Calculated properties

sinoite (disilicon dinitride oxide); PBE0; single-crystal elastic constant C33 338 GPa; single-crystal elastic constant C44 144 GPa; single-crystal elastic constant C66 79.9 GPa
orthorhombic dicalcium cuprate (space group #71); r²SCAN+D4; single-crystal elastic constant C33 282 GPa; single-crystal elastic constant C44 114 GPa; single-crystal elastic constant C66 44.7 GPa
Th3P4-type La3S4; HSE06 hybrid DFT; single-crystal elastic constant C33 104 GPa; single-crystal elastic constant C44 27.8 GPa; single-crystal elastic constant C66 27.8 GPa
NbN (space group Fm-3m); B3LYP; single-crystal elastic constant C33 636 GPa; single-crystal elastic constant C44 82.2 GPa; single-crystal elastic constant C66 82.2 GPa [experiment: C44 = 117 GPa (295 K, neutron scattering)]
zinc-blende boron monophosphide; r2SCAN meta-GGA; single-crystal elastic constant C33 361 GPa; single-crystal elastic constant C44 197 GPa; single-crystal elastic constant C66 197 GPa [experiment: C44 = 190 GPa (single crystal, picosecond interferometry at room temperature)]
FeAl2O4 (space group Fd-3m); B3LYP; single-crystal elastic constant C33 267 GPa; single-crystal elastic constant C44 126 GPa; single-crystal elastic constant C66 126 GPa [experiment: C44 = 133.5 GPa (single crystal, MHz ultrasonics)]
Er (space group P63/mmc); RPBE; single-crystal elastic constant C33 83.1 GPa; single-crystal elastic constant C44 27.4 GPa; single-crystal elastic constant C66 27.5 GPa [experiment: C33 = 85.5 GPa (hcp, single crystal, 298 K), C44 = 28.1 GPa (hcp, single crystal, 298 K, adiabatic)]
β-dipotassium sulfate; B3LYP; single-crystal elastic constant C33 46.9 GPa; single-crystal elastic constant C44 5.3 GPa; single-crystal elastic constant C66 17.0 GPa
titanite (calcium titanosilicate) (space group #15); rVV10; single-crystal elastic constant C33 238 GPa; single-crystal elastic constant C44 49.9 GPa; single-crystal elastic constant C66 64.1 GPa
rock-salt vanadium(III) nitride; DFT-LDA; single-crystal elastic constant C33 734 GPa; single-crystal elastic constant C44 136 GPa; single-crystal elastic constant C66 136 GPa [experiment: VN (Fm-3m): C44 = 133 GPa (film, line-focus acoustic microscopy)]
zinc-blende ZnSe (space group F-43m); BEEF-vdW; single-crystal elastic constant C33 74.7 GPa; single-crystal elastic constant C44 35.8 GPa; single-crystal elastic constant C66 35.8 GPa [experiment: C44 = 39.2 GPa (zinc blende)]
cubic sodium bromate (space group #198); vdW-DF2; single-crystal elastic constant C33 60.0 GPa; single-crystal elastic constant C44 16.9 GPa; single-crystal elastic constant C66 16.9 GPa [experiment: C44 = 15.1 GPa (298 K, ultrasonic pulse superposition)]